HgLu2Te4 in P-3m1 / HSE / calculated electronic band gap: 0.59 eV
Al3BN4 in Pmn21 / r²SCAN / calculated electronic band gap: 5.09 eV
ScSeBr in R3m / HSE / calculated electronic band gap: 3.01 eV
potassium perrhenate in I41/a / DD-r²SCANH with spin-orbit coupling / calculated electronic band gap: 7.75 eV
CsRbGeF6 in F-43m / HSE / calculated electronic band gap: 8.59 eV
La4O4Se3 in Cm, no spin / r²SCAN+rVV10 / calculated electronic band gap: 1.55 eV [expt.: La4O4Se3 (Amm2): band gap = 1.89 eV (diffuse reflectance)]
PdNi2S6 in P21/c / r²SCAN+rVV10 / calculated electronic band gap: 0.22 eV
CrSc2MnO6 in P21/c / HSE / calculated electronic band gap: 3.45 eV
gallium selenide in P-6m2 / GGA-PBE / calculated electronic band gap: 1.35 eV [expt.: band gap = 2.0 eV (300 K)]
scandium aluminate in R3c / DD-r²SCANH / calculated electronic band gap: 7.87 eV
AgCo2SeCl3 in P2221 / r²SCAN / calculated electronic band gap: 0.93 eV
PtLiRbTe2 in P21/m / HSE / calculated electronic band gap: 1.37 eV